DFT results

- NiAg (R-3m), at 1.5 GPa: EAM (force field) (remark: without LO-TO splitting) highest Γ-point phonon frequency 231 cm⁻¹
- ZrN (P63/mmc), -3% uniaxial strain along [1-100]: r2SCAN (remark: without LO-TO splitting) highest Γ-point phonon frequency 624 cm⁻¹
- cubic perovskite SnCsBr3, uniaxial strain ε = +1% along [110]: PBE+D3(BJ) (remark: without LO-TO splitting) highest Γ-point phonon frequency 52 cm⁻¹
- tetragonal AgCsF2 (#123): PET-MAD-S 1.6 (machine-learned potential) (remark: without LO-TO splitting) highest Γ-point phonon frequency 290 cm⁻¹
- rhombohedral Zn4Mg3O7 (#160): SevenNet-l3i5 (machine-learned potential) (remark: without LO-TO splitting) highest Γ-point phonon frequency 597 cm⁻¹
- BiInSe3, sheet, +3% biaxial strain in its plane: MACE-MPA-0 (machine-learned potential) (remark: without LO-TO splitting) highest Γ-point phonon frequency 205 cm⁻¹
- Ni3Si (Pm-3m), +2% biaxial strain in the (001) plane, other dimensions held: AM05 (remark: without LO-TO splitting) highest Γ-point phonon frequency 340 cm⁻¹
- monoclinic TeCrO6 (#6): PBE+D3(BJ) (remark: without LO-TO splitting) highest Γ-point phonon frequency 1034 cm⁻¹
- tetragonal Al2Cu (#139), at the lattice parameters of RuAl2: PBEsol (remark: without LO-TO splitting) highest Γ-point phonon frequency 383 cm⁻¹
- tetragonal MgO (#136): PBEsol (remark: without LO-TO splitting) highest Γ-point phonon frequency 608 cm⁻¹ [measured: MgO (rocksalt, Fm-3m): highest zone-centre phonon 396 cm⁻¹ (single crystal, 300 K, infrared spectroscopic ellipsometry)]
- MgLu2Al (Fm-3m): MACE-MPA-0 (machine-learned potential) (remark: without LO-TO splitting) highest Γ-point phonon frequency 193 cm⁻¹
- Hg2SSe (P3m1): PET-OMat-S (machine-learned potential) (remark: without LO-TO splitting) highest Γ-point phonon frequency 223 cm⁻¹
- orthorhombic SiC (#38): non-SCC DFTB (tight binding) (remark: without LO-TO splitting) highest Γ-point phonon frequency 907 cm⁻¹ [measured: SiC (3-layer polytype, F-43m): highest zone-centre phonon 795 cm⁻¹ (Raman)]
- hexagonal Al4N3P (#187): PBE+D3(BJ) (remark: without LO-TO splitting) highest Γ-point phonon frequency 865 cm⁻¹
- δ1-MoN: LDA (remark: without LO-TO splitting) highest Γ-point phonon frequency 531 cm⁻¹
- HfSSe, atomically thin sheet: LDA (remark: without LO-TO splitting) highest Γ-point phonon frequency 314 cm⁻¹
- GaAlAs2 (P3m1): PBEsol (remark: without LO-TO splitting) highest Γ-point phonon frequency 354 cm⁻¹
- TiSi (Cmmm), at 5 GPa: PET-OMat-S (machine-learned potential) (remark: without LO-TO splitting) highest Γ-point phonon frequency 385 cm⁻¹
- graphite (C) (#194): GFN1-xTB (tight binding) (remark: doubtful: differences from other cells or methods may come from unequal k-meshes, smearings or other settings; without LO-TO splitting) highest Γ-point phonon frequency 1423 cm⁻¹ [measured: highest zone-centre phonon 1588 cm⁻¹ (hexagonal graphite, infrared spectroscopy)]
- antiperovskite SnSr3O (#221), -3% axial strain along [110] at fixed cross-section: PBE (remark: without LO-TO splitting) highest Γ-point phonon frequency 261 cm⁻¹
- tetragonal TiZrSr2O6 (#99): PBE (remark: without LO-TO splitting) highest Γ-point phonon frequency 781 cm⁻¹
- rock-salt NaF: PBE (remark: without LO-TO splitting) highest Γ-point phonon frequency 229 cm⁻¹ [measured: highest zone-centre phonon 250.5 cm⁻¹]
- rhombohedral InScSe2Te (#160): PBE+D3(BJ) (remark: without LO-TO splitting) highest Γ-point phonon frequency 250 cm⁻¹
- NiAs-type BiRh: PET-OMat-S (machine-learned potential) (remark: without LO-TO splitting) highest Γ-point phonon frequency 179 cm⁻¹